Calculated properties

At the PBE+D3(BJ) level, MgZnO₂ in P3m1 (at 10 gigapascals) shows a calculated minimum vertical band gap of 1.648 eV. In the lab, MgZnO2 (alloy, P63mc) shows a band gap of 4.5 eV (film).
At the DFT (PBE) level, ScInGa₂O₆ in R3 ((0001) in-plane biaxial strain of +2%) shows a lattice strain perpendicular to the (0001) planes of -1.586 %.
At the DFT (PBE) level, GeSn₃Si₂N₈ in C2 ((001) in-plane biaxial strain of +1.5%) shows an average electron effective mass of 0.21 m_e.
According to DFT-LDA, cementite-type nickel carbide (remark: doubtful) has an average DOS within approximately ±0.4 eV of the Fermi level of 0.584 states/eV per atom.
At the DFT (PBE) level, In3As2Sb in Imm2 (remark: doubtful: it includes the strain energy of another functional's geometry) shows a formation energy of -0.19 eV per atom.
At the DFT (PBEsol) level, HfCoPdSi₂ in I-4m2 shows a ρ_calc of 9.387 g/cc, a ⟨d_NN⟩ of 2.415 Å, an a-axis length of 3.767 Å, a cell length c of 9.974 Å and an average distance from the Pd site to its 8 nearest neighbors of 2.493 Å.
According to DFT (PBEsol), a two-dimensional crystal of molybdenum disulfide has an a-axis length of 3.140 Å, a ⟨d_NN⟩ of 2.391 Å, a thickness between the outermost atoms of 3.119 Å, a shortest bond length from Mo to its first coordination sphere of 2.391 Å and a distance from Mo to its farthest first-shell neighbor of 2.391 Å.
At the MACE-MPA-0 (machine-learned potential) level, MgTiS₃ in P1 (applied [100]–[010] shear of +1.5%) shows a strain-induced change in total energy of 0.448 meV atom⁻¹ and a shear stress of 0.472 GPa.